Computed values

formula & symmetry & system & functional & remark & volume [Å³ per atom] & measured \\
\hline
GaAlBP3 & Imm2 & - & MACE-MPA-0 (machine-learned potential) & - & 17.5 & - \\
orthorhombic HfTiC & Fmmm, no. 69 & - & PET-OMat-S (machine-learned potential) & - & 13.3 & - \\
monoclinic Zn$_2$SnTe$_2$Se$_2$ & P2, no. 3 & 4 GPa & N12 & - & 26.0 & - \\
hexagonal NaO & P-6m2, no. 187 & - & SG4 & - & 12.9 & NaO (P-62m): volume 12.40 Å³/atom (diffraction) \\
rhombohedral Sb & R-3m, no. 166 & - & SevenNet-l3i5 (machine-learned potential) & - & 32.1 & volume 29.96 Å³/atom (4 K, diffraction) \\
tetragonal Ca$_2$Rh & I4/mmm, no. 139 & - & DFT (PBEsol) & - & 25.9 & - \\
rhombohedral MgHg$_2$Zn$_2$Te$_5$ & R3m, no. 160 & - & DFT (PBEsol) & - & 31.6 & - \\
Nb2CrZn & P4/mmm & - & HSE06 hybrid DFT & - & 15.4 & - \\
orthorhombic Cr$_2$FeAl & Pmmm, no. 47 & -1.2% biaxial strain parallel to (001) & DFT (PBEsol) & doubtful & 11.3 & - \\
HfNi2Ga & Immm & - & HSE06 hybrid DFT & - & 13.8 & HfNi2Ga (Fm-3m): volume 13.81 Å³/atom (diffraction) \\
orthorhombic MgLuAlO$_4$ & Imma, no. 74 & +1% uniaxial strain parallel to [010] & DFT (PBEsol) & - & 11.6 & - \\
trigonal CV$_2$ & P-3m1, no. 164 & - & MS-B86bl & - & 10.8 & CV2 (Pbcn): volume 10.99 Å³/atom (diffraction) \\